| formula | symmetry | system | lab value | theory | result |
|---|---|---|---|---|---|
| Cs₂AgAuTe₂ | P-6m2, No. 187 | +1% uniaxial strain along [0001] | - | HSE | volume 37.7 Å³ per atom |
| Pt₅Au | P-62m, No. 189 | on the lattice of Pt5Cu | - | GGA-PBEsol | density of states within about 0.2 eV of the Fermi level 1.605 states/eV per atom; Drude plasma energy (mean over directions) 6.122 eV; Drude plasma energy (along c) 5.526 eV; resistivity times mean free path, ρλ (mean over directions) 5.504 10⁻¹⁶ Ω m²; resistivity times mean free path, ρλ (in the basal plane) 5.253 10⁻¹⁶ Ω m²; resistivity times mean free path, ρλ (along c) 6.086 10⁻¹⁶ Ω m² |
| Cd2HgS2Te | Imm2 | +1.5% biaxial strain in the (010) plane | - | LDA | energy relative to the unstrained cell 3.305 meV/atom; mean in-plane stress, positive in tension 1.286 GPa |
| Cs2Al2P2S | C2/m | +1% biaxial strain in the (001) plane | - | HSE | lowest optical phonon at the zone centre (negative if imaginary) 49.46 cm⁻¹ |
| Ga6Se5S | P3m1 | +1.6% uniaxial strain along [1-100] | - | rVV10 | calculated smallest direct gap 0.246 eV |
| In₃GaP₃As | Pm, No. 6 | - | - | r²SCAN | volume 24.9 Å³ per atom |
| In₆PAs₂Sb₃ | P3m1, No. 156 | - | - | r²SCAN | energy of formation -0.27 eV per atom |
| Y₂Co₂Ga | Immm, No. 71 | - | - | HSE | energy of formation -0.14 eV per atom |
| BeZn₄SeTe₄ | Imm2, No. 44 | +0.5% biaxial strain in the (100) plane | - | r²SCAN | calculated band gap 1.87 eV |
| FePtNi10 | C2/m | -0.8% uniaxial strain along [010] | - | EAM (force field) | volume 11.0 Å³ per atom |
| Co₂Si | Fm-3m, No. 225 | - | - | TM | net moment 0.11 μB per atom |
| PNbO₄ | I4₁/a, No. 88 | - | - | vdW-DF3-opt1 | density of states within about 0.4 eV of the Fermi level 0.481 states/eV per atom |
| KIrTe2 | P-3m1 | - | - | RPA@r2SCAN | energy of formation -0.63 eV per atom |
| HfPt₇ | Fm-3m, No. 225 | - | - | LDA | density of states within about 0.2 eV of the Fermi level 0.966 states/eV per atom |
| Nb₃MoS₈ | R3m, No. 160 | - | - | rVV10 | bulk modulus 53 GPa |
| 3R-AgInO₂ | - | +2.4% uniaxial strain along [1-100] | unstrained AgInO2 (R-3m): volume = 14.63 Å³/atom (diffraction) | PET-OMat-S (machine-learned potential) | volume 15.6 Å³ per atom |